Calculated properties

Sr4Bi2O (space group I4/mmm) was studied in r2SCAN+rVV10, where its volume equals 31.1 Å³/atom.

In3Te (space group R-3m) was studied in r2SCAN+rVV10, where its volume equals 28.8 Å³/atom.

BaNb2O6 (space group P-31m) (no spin) was studied in r2SCAN, where its volume equals 15.6 Å³/atom. Experiment gives BaNb2O6 (P21/c) a volume of 13.86 Å³/atom (diffraction).

BiAg3Te4 (space group I-42m) was studied in r2SCAN+rVV10, where its volume equals 33.3 Å³/atom.

Within HSE06, CaV4O9 (space group P4/n) is found to have a volume of 12.6 Å³/atom. Experiment gives it a volume of 12.42 Å³/atom (diffraction).

Within r2SCAN+rVV10, ScSr2F7 (space group P21/c) is found to have a volume of 13.4 Å³/atom.

FeCuLaCaO6 (space group Pc) was studied in r2SCAN, where its volume equals 11.1 Å³/atom.

Within r2SCAN, GaMg2 (space group P-62c) is found to have a volume of 19.7 Å³/atom. Experiment gives it a volume of 20.15 Å³/atom (diffraction).

Within r2SCAN+rVV10, Pd4SnSi (space group Pnma) is found to have a volume of 15.5 Å³/atom.

Within r2SCAN+rVV10, Hg2P2O7·2H2O (space group P-1) is found to have a volume of 10.8 Å³/atom. In the lab, Hg2P2O7·2H2O (P-1) shows a volume of 11.19 Å³/atom (diffraction).

D019 InNi3 was studied in r2SCAN, where its volume equals 12.7 Å³/atom.

Within r2SCAN, titanium diphosphide (TiP2) (space group Pnma) is found to have a volume of 14.2 Å³/atom.